Simulation summary

Calculations on ScZn4As2 (P4_2/mnm) with LDA yield a N(E) within ~0.4 eV of EF of 0.478 states/eV per atom.
With r2SCAN, we obtain for Cs2LuInI6 (P4/mmm) (P4/mmm ordered phase, 33% dissimilar pairs) a ρ_calc of 4.483 g/cm3 and an average nearest-neighbor distance of 3.230 Å.
With rVV10, we obtain for C20H20S2 (P-1) (at 2 GPa) (remark: without LO-TO splitting) a highest-frequency Γ mode without LO–TO splitting of 3138 cm^-1.
Experiment gives HgBr2 (Cmc21) at ambient pressure a volume of 32.73 Å³/atom (diffraction). Calculations on mercuric bromide (Cmc2_1) (at 3 GPa) with optB88-vdW yield an average volume per atom of 26.3 Å³/atom.
Calculations on PbGeAs2 (I-42d) with PBEsol yield a min. optical phonon freq. at Γ (imag. as negative) of 30.14 cm^-1.
Calculations on CsRbMgCrH6 (P3m1) (spins alternating (0001) planes) with r2SCAN yield a unit cell dimension a of 6.227 Å, a unit cell dimension c of 5.017 Å, a ρ_calc of 2.964 g/cm3 and an average nearest-neighbor distance of 2.059 Å.
With Stillinger-Weber (force field), we obtain for CdHg2Zn2Se5 (R3m) (R3m order with 25% unlike pairs) an energy difference ΔE with respect to the R3m arrangement having 0% dissimilar-atom pairs of -0.174 meV per atom.
Calculations on fergusonite yttrium niobate with r2SCAN (remark: doubtful) yield a conduction-band effective mass of 1.62 m₀.
Calculations on barium aluminum niobate (Fm-3m) with LAK (remark: doubtful) yield a conduction-band effective mass of 1.12 m₀.
Calculations on lanthanum bismuthide (P4/mmm) (at 4.5 GPa) with r2SCAN yield a N(E) within ~0.2 eV of EF of 0.379 states/eV per atom.
With rev-vdW-DF2, we obtain for In7GaTe3Se5 (P3m1) (at 1.5 GPa) an average volume per atom of 30.1 Å³/atom.
Calculations on Ni3Sb2 (Ibam) ((001) plane strained biaxially by +2%) with HSE06 yield an average volume per atom of 15.9 Å³/atom.
Calculations on C2H6Zn (P21/c) (at 2 GPa) with r2SCAN+D3(BJ) yield a conduction-band effective mass of 0.94 m₀.
With MEAM (force field), we obtain for Mn5Co (P-62m) an elastic modulus C44 of 31.79 GPa, a ν (Hill average) of 0.378, a longitudinal sound speed in the polycrystalline material of 5.121 km/s, a transverse acoustic velocity vT in polycrystalline form of 2.268 km/s and an elastic Debye temperature θD of 332.2 K.
Calculations on CoRh3Sb4S4 (R3) with HSE06 yield an average volume per atom of 17.7 Å³/atom.
With HISS, we obtain for Sc8Pt4Cu2ZnCd (P2/m) ((001) plane strained biaxially by -2.4%) a computed E_gap of 0.00 eV.